Calculated properties

Formula, Space group, Case, Method, Remark, Result, measured
GaAlP2, P3m1, -, DFT-PBEsol, -, lowest optical-branch frequency at the BZ center (negative for an imaginary mode) 88.34 cm⁻¹, -
BiIn₃O₆, R3, -1% (0001) biaxial strain, DFT-PBEsol, -, V/N 13.4 Å3/atom, -
Fe2PtPd, Cmmm, -, DFT-PBEsol, -, unit-cell parameter a 5.364 Å; b 7.445 Å; length of lattice vector c 2.680 Å; ρ_calc 12.82 g/cm3; mean nearest-neighbour (NN) spacing 2.657 Å; shortest Fe nearest-neighbour distance 2.657 Å, -
LaYAl₂S₆, R32, -1.2% (0001) biaxial strain, CHGNet 0.3.0 (machine-learned potential), -, V/N 20.1 Å3/atom, -
sinoite (disilicon dinitride oxide), -, external pressure of 10 GPa, DFT-PBE, -, V/N 11.1 Å3/atom, Si2N2O (Cmc21) at ambient pressure: volume 11.76 Å³/atom (diffraction)
CrTiHfN3, I4mm, +4.5% shear strain between [110] and [001], DFT-PBEsol, -, magnetic moment 0.34 Bohr magnetons per atom, -
SnMoSSe₃, P3m1, -, rev-vdW-DF2, -, formation energy per atom -0.33 eV per atom, -
TiCu, R-3m, -, EAM (force field), doubtful: it relaxed to a cell whose proportions differ from the given one's by over 8%, Hill shear modulus 29.03 GPa; E_Hill 78.65 GPa; elastic stiffness coefficient c11 159.9 GPa; elastic stiffness coefficient c12 71.04 GPa; elastic stiffness coefficient c13 51.65 GPa; elastic stiffness coefficient c33 147.2 GPa, TiCu (amorphous): Young's modulus 98.1 GPa
rhombohedral barium titanate, R3m, "under uniaxial strain of +1.6% in the [0001] direction, other dimensions fixed", rigid-ion Morse (force field), doubtful, strain-induced change in total energy 3.313 meV atom⁻¹; σ_uniaxial (tensile > 0) 5.139 GPa, -
Ba₃ZnP₂O, P4/mmm, -, PBEsol+U, -, m_e* 0.42 m_0, -
TaNiGa₂, I4/mmm, -, PET-OMat-S (machine-learned potential), doubtful: it relaxed to a cell whose proportions differ from the given one's by over 8%, V/N 15.1 Å3/atom, -
antiperovskite Ca₃PbO, Pm3̄m, -1% strain applied along the [110] axis, AM05, -, strain-induced change in total energy 0.788 meV atom⁻¹; σ_uniaxial (tensile > 0) -1.158 GPa, -